compound & symmetry & theory & result & experimental value \\
\hline
HfRhPt6 & P4/mmm & r²SCAN & states at the Fermi level 0.86 per eV per atom & - \\
EuIrIn4 & Pmma & r²SCAN & volume 23.6 Å³ per atom & EuIrIn4 (Cmcm): volume 23.69 Å³/atom (293 K, diffraction) \\
SrIrIn3 & Pnma & r²SCAN & volume 24.7 Å³ per atom & - \\
ZrPt5Zn4 & P4/mmm & r²SCAN & calculated band gap with spin-orbit coupling 0.00 eV & - \\
PbEr2S4 & Pnma & r²SCAN & electron density of states mass 4.3 m_e; effective density of conduction states at 300 K 2.2e+20 per cm³; distance to the next conduction band 0.00 eV; hole mass 1.8 m_e; hole density of states mass 3.0 m_e; effective density of valence states at 300 K 1.3e+20 per cm³ & - \\
CdSeO4·H2O & P21/c & r²SCAN & energy above hull 0.0 meV/atom; cohesive energy 3.52 eV/atom; density 4.35 g/cm³ & - \\
CsZnP3O9 & R3 & r²SCAN & electrons per atom (filled shells, O 2p) 5.1; band centre from the valence band top (filled shells, O 2p) -2.85 eV & - \\
Sc3HfNi2 & Pmc2_1 & r²SCAN & interband ε2 (0.5 eV) 55; interband ε2 (0.75 eV) 32; interband ε2 (1 eV) 23; interband ε2 (1.25 eV) 21; interband ε2 (1.5 eV) 21; interband ε2 (2 eV) 19 & - \\
Sc2IrPt3Ge4 & P-4m2 & r²SCAN & mean Bader basin volume (Sc) 11.9 Å³; mean Bader basin volume (Pt) 23.1 Å³; mean Bader basin volume (Ir) 19.9 Å³; mean Bader basin volume (Ge) 14.9 Å³ & - \\
ScPd2Al3 & P6/mmm & r²SCAN & unscreened plasma energy of free electrons 5.08 eV; least unscreened plasma energy over polarisations 4.79 eV; lowest plasmon 16.64 eV; sunlight absorbed by an opaque piece 43 %; daylight through a 10 nm film 40 %; width of hyperbolic range 0.00 eV & - \\
V2Fe3Al & P4/mmm & r²SCAN & net moment 0.00 μB per atom & - \\
CuMn2Ti3(PO4)6 & P1 & r²SCAN+U & elastic constant (C45) -5.4 GPa; elastic constant (C46) -9.0 GPa; elastic constant (C56) -4.5 GPa & - \\
Ca2Mg2In2N & I4_1/amd & r²SCAN & states at the Fermi level 0.21 per eV per atom & - \\
Hf6VRh5 & Pmmn & r²SCAN & states at Fermi level with spin-orbit coupling 0.48 per eV per atom; cohesive energy with spin-orbit coupling 6.35 eV/atom & - \\
Ge3As4 & P-43m & r²SCAN & mean electron mass 0.30 electron masses & - \\
Ag7Au3Sb & P3m1 & r²SCAN & colour CIELAB (L*) 86; colour CIELAB (a*) 2; colour CIELAB (b*) 9; colour CIELAB (C*) 9 & - \\